Calculated properties

| compound | symmetry | experiment | functional | volume [Å³/atom] |
|---|---|---|---|---|
| MgZnGe$_{2}$O$_{4}$ | No. 6 | - | GGA-PBEsol | 14 |
| 10H-PbI$_{2}$ | No. 156 | PbI2 (R-3m): volume 41.84 Å³/atom (diffraction) | rev-vdW-DF2 | 42 |
| Bi$_{2}$Se$_{3}$ | No. 12 | Bi2Se3 (R-3m): volume 28.38 Å³/atom (diffraction) | r2SCAN+D4 | 29 |
| AlAg$_{3}$ | No. 221 | - | GGA-PBE | 17 |